Simulation summary

Task: estimate the r2SCAN result for Y2Fe17C2 in C2/m.
Answer: bulk modulus B_0 148 GPa

Q: What does r2SCAN give for CeCu6Si2 in P4/mmm?
A: The bulk modulus B_0 is 124 GPa.

Q: What does PBEsol give for Hf2SnN MAX phase in P63/mmc?
A: The ΔE_f is -1.15 eV per atom.

Task: estimate the r²SCAN+U result for CaLaGaTiO6 in Pc.
Answer: net magnetic moment μ 0.00 μB per atom

Task: estimate the r²SCAN+rVV10 result for HgTl2Te in R-3m.
Answer: bulk modulus B_0 25 GPa

Task: estimate the HSE06 result for Rb2MgMoO2(PO4)2 in P1.
Answer: computed band gap 3.75 eV

Q: What does r2SCAN give for Ni14ZnSi in I4/mmm?
A: The maximum atomic magnetic moment μ_max is 0.83 μ_B, the magnetization is 0.55 T, the magnitude of the spin polarisation P at the Fermi energy is 67 % and the magnetic energy difference ΔE = E_other − E_FM (lowest-energy other order) is 51 meV per magnetic atom.

Task: estimate the r2SCAN result for Mg2Co5B4 in Pbam.
Answer: bulk modulus B_0 209 GPa

Task: estimate the r²SCAN+rVV10 result for Ba3AlSb3 in Cmce.
Answer: bulk modulus B_0 35 GPa

Task: estimate the r2SCAN result for Zr6CoAl2 in P-62m.
Answer: minimum site-exchange energy of two unlike atoms 0.71 eV

Q: What does r²SCAN+rVV10 give for the (010) face of wurtz-kesterite Li2ZnSnS4 (atoms: as cut)?
A: The semi-local DFT ionization potential (IP) is 5.99 eV and the EA (semi-local DFT) is 3.28 eV.

In experiments on Al2S3 (P61), the cohesive energy is 4.59 eV per atom (heats of formation). In experiments on Al2S3 (wurtzite), the density is 2550 kg/m³, or 2.55 g/cm³.
Task: estimate the r2SCAN result for aluminum sulfide in Cc.
Answer: density ρ 2.28 g/cm3, formation energy with respect to competing phases -68 meV per atom and cohesive energy of the solid 4.45 eV per atom

Task: estimate the the study of a defect (r²SCAN+rVV10, against HSE06's band edges) result for calcium on the indium site in wurtzite indium antimonide.
Answer: defect formation energy E_f (E_F at midgap, most favorable chemical potentials) 1.54 eV

In experiments on Cu3TaS4 (P-43m), the band gap is 2.75 eV (sulvanite).
Task: estimate the HSE06 result for sulvanite-type Cu3TaS4 in P-43m.
Answer: computed band gap 2.91 eV

Task: estimate the r²SCAN+rVV10 result for Sn2Te3 in R-3m.
Answer: bulk modulus B_0 34 GPa

Task: estimate the the study of adsorption in HSE06 (starting from r²SCAN's structures) result for the (0001) face of niobium indium carbide MAX phase.
Answer: HSE06-calculated oxygen adsorption energy ΔE_O -2.661 eV

Task: estimate the HSE06 result for YIn(BO3)2 in R-3.
Answer: computed band gap 5.83 eV

Task: estimate the r2SCAN result for BaZnIn3 in I4mm.
Answer: G 25 GPa and modulus of elasticity 63 GPa

Task: estimate the r²SCAN+rVV10 result for CaHg2ZnTe4 in I-4.
Answer: G 8 GPa and modulus of elasticity 22 GPa

Q: What does r²SCAN+rVV10 give for the (201) face of SrAuGa in P213?
A: The surface energy γ is 0.93 J/m2.

Task: estimate the r2SCAN result for the (010) surface of Ag7Al3 in Pmmn.
Answer: surface energy γ 0.94 J/m2

Q: What does r2SCAN give for Pr3Ni6Si2 in Im-3m (remark: 4f moments left out)?
A: The net magnetic moment μ is 0.00 μB per atom.

Task: estimate the r²SCAN+U result for the (001) surface of Ruddlesden-Popper Sr3Fe2O6 in I4/mmm.
Answer: VBM depth below vacuum 4.22 eV

Q: What does r2SCAN give for Fe7Ga in Im-3m?
A: The net magnetic moment μ is 2.25 μB per atom.

Task: estimate the r²SCAN+rVV10 result for the (211) surface of NbBe in Pm-3m.
Answer: surface energy γ 2.30 J/m2

Task: estimate the r²SCAN+rVV10 result for ordered BiTe0.5Se2.5 in Cmcm.
Answer: density ρ 5.85 g/cm3, formation energy with respect to competing phases 138 meV per atom, cohesive energy of the solid 2.78 eV per atom and DOS(E_F) 0.08 per eV per atom

Q: What does HSE06 give for BaPbCl2F2 in P4mm?
A: The net magnetic moment μ is 0.00 μB per atom.

When VPd3 (I4/mmm) is measured, the volume is 14.34 Å³/atom (diffraction).
Q: What does r2SCAN give for TiAl3-type VPd3?
A: The average volume per atom is 14.5 Å3/atom.

Q: What does HSE06 give for InNb3O9 in P21/m?
A: The computed minimum direct energy gap is 4.13 eV and the computed energy gap including spin-orbit interaction is 4.03 eV.

Q: What does DD-RSH-CAM with spin-orbit coupling give for K6HgSe4 in P63mc?
A: The computed band gap is 3.19 eV.

Q: What does PBEsol give for LaZn3Ge in Cmcm?
A: The bulk modulus B_0 is 86 GPa.

Q: What does r2SCAN give for a neutral oxygen vacancy in KCuO in Cmcm?
A: The net magnetic moment of the vacancy supercell relative to the pristine supercell is 0.00 μ_B.